First-principles data

Crystal & Symmetry & Case & lab value & Method & Result \\
\hline
zinc-blende AlAs & F-43m & - & smallest direct gap = 3.02 eV (298 K, at zone centre) & SCAN & calculated smallest direct gap 2.534 eV \\
trigonal Al2InN6Sc3 & No. 156 & under an applied pressure of 2 GPa & - & HSEsol & calculated smallest direct gap 2.457 eV \\
tetragonal Cu2NiZn & No. 123 & - & a = 3.635, c = 3.635 Å & PBEsol & lattice constant a 3.538 Å; lattice constant c 3.641 Å; density 9.150 g/cm³; mean distance to the nearest neighbour 2.502 Å \\
rhombohedral Mn2P2S3Se3 & No. 146 & - & - & vdW-DF-cx & calculated band gap 1.16 eV \\